crystal  symmetry  case  experiment  functional  result
Cu₂NiSiO₄  P2/m  +0.8% uniaxial strain along [001]  -  LAK  maximum site-projected spin moment 1.648 μ_B
monoclinic Cu2GeS3  Cc  -0.75% biaxial strain in the (001) plane  unstrained Cu2GeS3 (Cc): band gap = 1.59 eV (exciton photoluminescence)  HISS  calculated bandgap energy 2.02 eV